| crystal | symmetry | case | measured | theory | formation energy [eV per atom] |
|---|---|---|---|---|---|
| Y2NiBi4 | P-4m2 | - | - | r2SCAN+rVV10 | -0.6 |
| CoAl2Si | C2/m | - | - | DFT (r2SCAN) | -0.3 |
| MgTaO | P21/m | - | - | DFT (r2SCAN) | -1.9 |
| Al6Mn4Ni5Ge3O24 | Cm | - | - | DFT (r2SCAN) | -2.2 |
| SnSiO4 | C2 | - | - | r2SCAN+rVV10 | -2.4 |
| NiCs2O3 | Cmce | - | - | DFT (r2SCAN) | -1.2 |
| Pb2Mg3Na2 | Ibam | - | - | DFT (r2SCAN) | -0.2 |
| Fe2NiMgO6 | P-3m1 | - | - | r2SCAN+U | -1.6 |
| In4YN5 | Cmc2_1 | - | - | DFT (r2SCAN) | -0.4 |
| Zn3AlAs3 | Cm | no spin | - | r2SCAN+rVV10 | -0.3 |
| ZrCr2GeTe6 | Fdd2 | - | - | r2SCAN+rVV10 | -0.5 |
| CaCu4O3 | I4/mmm | - | - | DFT (r2SCAN) | -0.9 |
| TaGd2O5 | Pnma | - | - | DFT (r2SCAN) | -3.4 |
| CoGeNS2 | Pc | - | - | r2SCAN+rVV10 | -0.3 |
| AgScC | C2/m | - | - | DFT (r2SCAN) | -0.2 |
| Be3Mn | P4/mmm | - | - | DFT (r2SCAN) | -0.1 |
| TiScMgS4 | Imma | - | - | DFT (r2SCAN) | -1.8 |
| Ga4Si | P6_3/mmc | - | - | DFT (r2SCAN) | 0.1 |
| Y2Zr4O11 | Cm | - | - | DFT (r2SCAN) | -3.8 |
| Os2HfGe | Fm-3m | - | - | r2SCAN+rVV10 | -0.3 |
| Ni2CoB | Pnma | - | - | DFT (r2SCAN) | -0.2 |
| OsAgSr3O6 | R-3c | - | - | DFT (r2SCAN) | -2.2 |
| Co4Fe2K3As6 | C2/m | - | - | DFT (r2SCAN) | -0.4 |
| PdFe3Sb4 | P6_3/mmc | - | - | DFT (r2SCAN) | 0.0 |
| NbNSe | R-3m | - | - | r2SCAN+rVV10 | -1.1 |
| V2O5 | P321 | - | V2O5 (Pmmn): formation enthalpy -1550 kJ/mol (298 K, Kubaschewski thermochemical tables) | r2SCAN+rVV10 | -2.4 |
| CaF2 | P6_3/m | - | CaF2 (fluorite, Fm-3m): formation enthalpy -1215 kJ/mol (298 K) | DFT (r2SCAN) | -4.1 |
| GaInNiO4 | P4_122 | - | - | r2SCAN+U | -1.8 |
| Bi2O3 | Fdd2 | - | Bi2O3 (P21/c): formation enthalpy -573.9 kJ/mol | DFT (r2SCAN) | -1.2 |
| AlFeCu2O4 | R-3m | - | - | r2SCAN+U | -1.8 |
| MnAl2 | C2/c | - | - | DFT (r2SCAN) | -0.2 |
| GaPt2Se5F | Pm | - | - | r2SCAN+rVV10 | -0.8 |